RbEuS2 (R-3m): theory against experiment

Lattice constant a
- calculated, DFT-PBEsol: 4.129 Å
- measured: 4.126 Å
- measured: 4.119 Å (α-NaFeO2 type, X-ray diffraction)

Volume
- calculated, r²SCAN+rVV10: 28.49 Å³/atom
- calculated, PET-OMat-S (machine-learned potential): 29.49 Å³/atom
- calculated, DFT-PBEsol: 27.74 Å³/atom
- calculated, DFT-r2SCAN: 29.06 Å³/atom
- calculated, DFT-PBE: 29.36 Å³/atom
- calculated, MACE-MPA-0 (machine-learned potential): 30.1 Å³/atom
- measured: 28.12 Å³/atom (293 K, diffraction)

Lattice constant c
- calculated, DFT-PBEsol: 22.55 Å
- measured: 22.89 Å
- measured: 22.84 Å (α-NaFeO2 type, X-ray diffraction)